wolframite-type nickel(II) molybdate in P2/c (-2% (001) biaxial strain) was studied in r²SCAN+rVV10 (remark: not the ground state), where its calculated bandgap energy equals 1.02 eV. Experimentally, unstrained NiMoO4 (P2/c) has a band gap of 1.7 eV (polycrystal, 295 K, optical reflectance edge).